First-principles data

Ba2PdO2F2 (I4/mmm) by r2SCAN meta-GGA => cell length a 4.158 Å, lattice parameter c 14.02 Å, theoretical density 6.181 g cm⁻³, mean NN distance 2.395 Å [expt.: a = 4.14, c = 14.046 Å (powder X-ray diffraction)]
RhPdAs (P4/nmm) by HISS => computed band gap 0.00 eV
VCuO2 (P63/mmc), on the lattice of ScCuO2 by DFT (PBEsol) => total magnetic moment per atom 0.50 μ_B/atom
Ca5PdAu4 (P4/mmm) by r2SCAN meta-GGA => heat of formation -0.79 eV per atom
Zr3Ru2Pt (P4/mmm), +3% biaxial strain in the (001) plane by DFT (PBEsol) (remark: doubtful) => strain energy 16.93 meV atom⁻¹
silicon carbide (P3m1), +2.25% shear strain between [11-20] and [0001] by GFN1-xTB (tight binding) => computed band gap 2.15 eV [expt.: unstrained SiC (α, P63mc): band gap = 3.02 eV (indirect)]
Ni3PdInBi (P-6m2) by OFR2 (remark: doubtful: it includes the strain energy of another functional's geometry) => heat of formation 0.08 eV per atom
Hf2CuCo3 (P6_3/mmc) by PET-OMat-S (machine-learned potential) => shear modulus (VRH average) 44.79 GPa, Young's modulus (Voigt–Reuss–Hill average) 122.9 GPa, C11 249.7 GPa, C12 107.6 GPa, C13 123.4 GPa, C33 229.8 GPa
indium suboxide (Imma) by DFT (PBEsol) => electronic DOS in a window of about ±0.2 eV centered on the Fermi energy 0.296 states/eV per atom
ZnNiO2 (Pmmm) by LDA+U => CBM effective mass 0.25 m_0
Co3PtCu (R3m), at 2.5 GPa by SevenNet-0 (machine-learned potential) => volume per atom 12.2 Å³/atom
copper gallium oxide (C2), I-4 order by r2SCAN-L (remark: doubtful: it includes the strain energy of another functional's geometry) => energy per atom referenced to the I-42d atomic arrangement -8.283 meV atom⁻¹
neptunium tribromide (P6_3/m) by HSE06 hybrid DFT => volume per atom 30.5 Å³/atom [expt.: volume = 29.73 Å³/atom (diffraction)]
ScInN2 (P3m1), -3.6% uniaxial strain along [0001] by DFT (PBEsol) => computed minimum vertical band gap 0.730 eV
Nb3Ni2 (P6_3/mmc) by DFT (PBEsol) => electronic DOS in a window of about ±0.2 eV centered on the Fermi energy 1.219 states/eV per atom
Li10Zn4O9 (P4_2/nmc), +1% biaxial strain in the (001) plane by DFT (PBEsol) => CBM effective mass 0.49 m_0